With PET-OMAD-S (machine-learned potential), we obtain for indium monotelluride [Fm$\bar{3}$m, cubic] a volume of 29.0 A^3/atom. Experiment gives it a volume of 29.22 Å³/atom (diffraction).